DFT-r2SCAN gives GeNiZr$_{2}$ [P2$_{1}$/m, No. 11] a cell volume per atom of 17.9 Å^3/atom.
HSEsol predicts that ZnSnSb2 [I-42d] has a cell volume per atom of 30.6 Å^3/atom.
DFT-r2SCAN predicts that Ac$_{2}$CaS$_{4}$ [I-42d, No. 122] has a cell volume per atom of 25.5 Å^3/atom.
DFT-HSE06 predicts that BaTa2O6 [Pmma] has a cell volume per atom of 14.1 Å^3/atom.
DFT-r2SCAN predicts that CaOSZn [P6$_{3}$mc, No. 186] has a cell volume per atom of 17.2 Å^3/atom.
DFT-r2SCAN gives As$_{3}$Cd$_{3}$La [P6$_{3}$/mmc, No. 194] (NM calculation) a cell volume per atom of 26.4 Å^3/atom.
DFT-r2SCAN gives Sc4ZrN4 [I4/m] a cell volume per atom of 12.9 Å^3/atom.
DFT-r2SCAN predicts that Ge$_{4}$Ni$_{15}$V [P4/mmm, No. 123] has a cell volume per atom of 11.0 Å^3/atom.
DFT-r2SCAN predicts that Al$_{2}$Cu$_{3}$Li$_{3}$ [R3m, No. 160] has a cell volume per atom of 12.9 Å^3/atom.
DFT-r2SCAN gives B$_{6}$Ir$_{3}$Lu$_{2}$ [Cmmm, No. 65] a cell volume per atom of 11.6 Å^3/atom.
DFT-r2SCAN gives BaGa$_{2}$Pt$_{3}$ [P6/mmm, No. 191] a cell volume per atom of 19.1 Å^3/atom.
DFT-r2SCAN predicts that NNbZr [P4/nmm, No. 129] has a cell volume per atom of 14.4 Å^3/atom.
In experiments on CaO (Fm-3m), the volume is 13.95 Å³/atom (298 K, diffraction). r2SCANh predicts that rock-salt CaO [Fm-3m, No. 225] (NM calculation) has a cell volume per atom of 13.7 Å^3/atom.
DFT-r2SCAN predicts that F$_{40}$In$_{7}$Mg$_{8}$Mn [C2, No. 5] has a cell volume per atom of 12.9 Å^3/atom.
Measurements on Cu2O (Pn-3m) find a volume of 12.97 Å³/atom (diffraction). DFT-HSE06 gives Cu2O [Pn-3m] a cell volume per atom of 13.1 Å^3/atom.
DFT-HSE06 predicts that ordered CuGaSe$_{1.5}$S$_{0.5}$ [C2, No. 5] has a cell volume per atom of 21.3 Å^3/atom.
r2SCAN+rVV10 predicts that Se$_{4}$Ti$_{3}$ [P6$_{3}$/m, No. 176] has a cell volume per atom of 21.3 Å^3/atom.
DFT-r2SCAN predicts that Bi$_{3}$LaS$_{6}$ [P2$_{1}$/m, No. 11] has a cell volume per atom of 25.2 Å^3/atom.
Experiment gives CsNdTe3Zn (Cmcm) a volume of 36.83 Å³/atom (153 K, diffraction). r2SCAN+rVV10 predicts that CsNdTe$_{3}$Zn [Cmcm, No. 63] has a cell volume per atom of 37.1 Å^3/atom.
DFT-r2SCAN predicts that Al$_{24}$MoO$_{48}$Y$_{7}$ [C2, No. 5] has a cell volume per atom of 10.6 Å^3/atom.
r2SCAN+rVV10 gives Rb$_{2}$S$_{4}$U [I4/mmm, No. 139] a cell volume per atom of 31.0 Å^3/atom.
r2SCAN+rVV10 gives Sn2Se5 [P1] a cell volume per atom of 26.6 Å^3/atom.
DFT-r2SCAN predicts that Nb15VN20 [Cm] has a cell volume per atom of 11.2 Å^3/atom.
DFT-r2SCAN gives O$_{9}$Sr$_{3}$W$_{2}$ [C2/c, No. 15] a cell volume per atom of 12.9 Å^3/atom.